First-principles data

crystal, symmetry, case, theory, volume [Å³/atom], expt.
cubic SrSnO3, Pm-3m, at 5 GPa, PET-OMat-S (machine-learned potential), 13.5, SrSnO3 (Pnma) at ambient pressure: volume = 13.07 Å³/atom (diffraction)